First-principles data

Q: What does PBEsol0 give for Ga3AlP2As2 (space group P-4m2)?
A: The calculated minimum direct band gap is 2.565 eV.

Q: What does GW (G0W0@PBE) give for ordered InP$_{0.5}$As$_{0.5}$ (space group P$\bar{4}$m2, No. 115)?
A: The calculated minimum direct band gap is 0.583 eV.

Task: estimate the GW (G0W0@PBE) result for AlN (P = 10 GPa).
Answer: calculated minimum direct band gap 6.021 eV
In experiments on AlN (hexagonal, P63mc) at ambient pressure, the band gap is 6.0 eV.

Task: estimate the DFT-HSE06 result for HfO2 (space group Pca21) (+3% biaxial strain in the (001) plane).
Answer: calculated minimum direct band gap 6.240 eV
As measured, unstrained HfO2 (monoclinic, P21/c) has a smallest direct gap of 5.61 eV (powder, 300 K, diffuse reflectance).